Calculated properties

Calculations on lead(II) zirconate (P2_1/m) (P = 16 GPa) with DFT-r2SCAN yield a first-shell Zr bond distance (max.) of 2.242 Å and a volumetric change of -10.69 %.

With DFT-r2SCAN, we obtain for YLiS2 (yttrium lithium sulfide) (P2/m) an enthalpy of formation of -2.12 eV per atom.

Calculations on MgBe2ZnSe4 (magnesium beryllium zinc selenide) (P-42m) with DFT-PBEsol yield a bulk modulus K of 66 GPa.

Calculations on cubic double perovskite strontium aluminum niobate (+3% equibiaxial strain in (111), other strain components zero) with DFT-r2SCAN yield an energy difference ΔE with respect to the unstrained lattice of 27.29 meV atom⁻¹ and a mean in-plane stress (negative in compression) of 11.92 GPa.

With DFT-PBEsol, we obtain for Cu2NiSnO4 (copper nickel tin oxide) (P2/m) a magnetic moment per atom of 0.25 μB/atom.

With DFT-HSE06, we obtain for wurtzite GaP (P63mc) (-1.5% biaxial strain in the (10-10) plane) a calculated lowest direct band-gap energy E_dir of 2.030 eV. Experiment gives GaP (P63mc) a band gap of 2.19 eV (nanostructure, film, 10 K, photoluminescence excitation).

With r²SCAN+rVV10, we obtain for Ca2BiInS5 (calcium bismuth indium sulfide) (Cmc2_1) a calculated electronic band gap of 1.89 eV.

Calculations on CoPt5Fe2 intermetallic (I4/mmm) with DFT-PBEsol yield an elastic stiffness c13 of 190.7 GPa, an elastic stiffness c33 of 351.5 GPa, an elastic stiffness c44 of 134.1 GPa, a largest atomic spin magnetic moment of 3.122 Bohr magnetons, a Poisson's ratio from the Hill-averaged bulk and shear moduli of 0.305 and an aggregate compressional wave velocity VP of 4.808 km s⁻¹.

Calculations on InPt2Si2 (C2/m) with rev-vdW-DF2 yield a density of states N(E) averaged over approximately EF ± 0.2 eV of 0.250 states/eV per atom.

Calculations on Sc2GaAlN4 (scandium gallium aluminum nitride) (P3m1) with LDA+SOC yield a cell volume per atom of 12.2 Å³ per atom.

Calculations on YZrCu2Al2 (P-6m2) with DFT-PBEsol yield an elastic stiffness c33 of 121.5 GPa, an elastic stiffness c44 of 60.93 GPa, a Poisson's ratio from the Hill-averaged bulk and shear moduli of 0.262, an aggregate compressional wave velocity VP of 5.564 km s⁻¹, a transverse acoustic velocity vT in polycrystalline form of 3.161 km s⁻¹ and a Debye temperature (elastic) of 399.5 K.

Calculations on SrCaCuGa intermetallic (R3m) with DFT-PBEsol yield a softest optical mode frequency at q = 0 (negative if unstable) of 86.62 1/cm, an ab-plane electron-phonon resistivity at 300 K of 32.49 μΩ·cm, an e-ph resistivity at 300 K (I ∥ c) of 41.25 μΩ·cm, an electron-phonon coupling strength λ of 0.373 and an electron mean free path at 300 K of 5.929 nm.